{"formula": "ZrTe2", "sg": "R-3m", "xc": "PET-OMAD-S (machine-learned potential)", "remark": "doubtful: it includes the strain energy of another functional's geometry", "formation energy per atom [eV per atom]": -0.87, "measured": "ZrTe2 (P-3m1): formation enthalpy = -294.1 kJ/mol (powder, 298.15 K, fluorine combustion calorimetry)"}
{"formula": "Sn2SeO5", "sg": "P-42_1c, no. 114", "xc": "DFT-PBEsol", "remark": "without LO-TO splitting", "maximum zone-center phonon frequency (no LO-TO splitting) [1/cm]": 850}
{"formula": "W6Si3C2N", "sg": "P2, no. 3", "case": "under biaxial strain of +0.5% in the (001) plane", "xc": "DFT (r2SCAN)", "mean atomic volume [Å³/atom]": 13.1}
{"formula": "Ca3Sc3Sn2TaO14", "sg": "P321", "xc": "hybrid DFT (HSE06)", "mean atomic volume [Å³/atom]": 14.1}
{"formula": "A15 trivanadium silicide", "case": "uniaxially strained by -0.75% along [111]", "xc": "PET-OMAD-S (machine-learned potential)", "mean atomic volume [Å³/atom]": 12.5, "measured": "unstrained V3Si (Pm-3n): volume = 13.15 Å³/atom (diffraction)"}
{"formula": "Tl6WO12", "sg": "R-3, no. 148", "case": "shear strain of +2.25% between the [11-20] and [0001] directions", "xc": "DFT (r2SCAN)", "onset of the high-absorption region (α ≥ 10/μm) [eV]": 2.391, "reflectivity at 589 nm [%]": 24.05, "index of refraction at 589 nm": 2.884, "k at 589 nm": 0.320, "index of refraction at 193 nm": 1.541, "k at 193 nm": 0.934}
{"formula": "FeCo2S4", "sg": "C2/m, no. 12", "xc": "DFT (r2SCAN)", "remark": "doubtful: it relaxed to a cell whose proportions differ from the given one's by over 8%", "formation energy per atom [eV per atom]": -0.50}
{"formula": "Ag7Zn3", "sg": "C2/m, no. 12", "xc": "r²SCAN+SOC", "electronic density of states near the Fermi level (within about 0.2 eV) [states/eV per atom]": 0.237}
{"formula": "NiB2SiO6", "sg": "R-3, no. 148", "xc": "DFT-PBEsol", "remark": "doubtful", "electron band mass [m_e]": 3.22}
{"formula": "W5Ni", "sg": "Cmmm", "xc": "SevenNet-l3i5 (machine-learned potential)", "VRH shear modulus G [GPa]": 63.39, "E_Hill [GPa]": 176.2, "Poisson's ratio from the Hill-averaged bulk and shear moduli": 0.390, "polycrystalline longitudinal sound velocity [km/s]": 4.489, "transverse sound velocity vt of the polycrystalline aggregate [km/s]": 1.905, "θD^el [K]": 257.2}
{"formula": "bismuth selenoiodide", "sg": "P2_1/m, no. 11", "xc": "r²SCAN+D4", "onset of the high-absorption region (α ≥ 10/μm) [eV]": 2.462, "reflectivity at 589 nm [%]": 33.66, "index of refraction at 589 nm": 3.760, "k at 589 nm": 0.121, "index of refraction at 193 nm": 0.612, "k at 193 nm": 1.379}
{"formula": "Rb4ZrTiSb4", "sg": "I222, no. 23", "xc": "DD-RSH-CAM", "calculated band gap Eg [eV]": 0.86}
{"formula": "Cd2OSe", "sg": "P4/nmm, no. 129", "xc": "hybrid DFT (HSE06)", "mean atomic volume [Å³/atom]": 19.0}
{"formula": "VAgZn6", "sg": "P4/mmm, no. 123", "xc": "PET-MAD-S 1.6 (machine-learned potential)", "remark": "doubtful: it relaxed to a cell whose proportions differ from the given one's by over 8%", "wavenumber of the lowest-lying optical phonon at the Brillouin zone centre (negative if imaginary) [1/cm]": 84.55}
{"formula": "CoPtNi3Al3", "sg": "Amm2, no. 38", "case": "under biaxial strain of +1% in the (010) plane", "xc": "hybrid DFT (HSE06)", "electronic density of states near the Fermi level (within about 0.2 eV) [states/eV per atom]": 0.385, "elastic strain energy [meV atom⁻¹]": 2.689, "mean biaxial stress (tension positive) [GPa]": 3.336}
{"formula": "La2Ir4GeSi3", "sg": "P-4m2, no. 115", "case": "(001) in-plane biaxial strain of -3.6%, no out-of-plane cell relaxation", "xc": "DFT-PBEsol", "calculated band gap Eg [eV]": 0.00}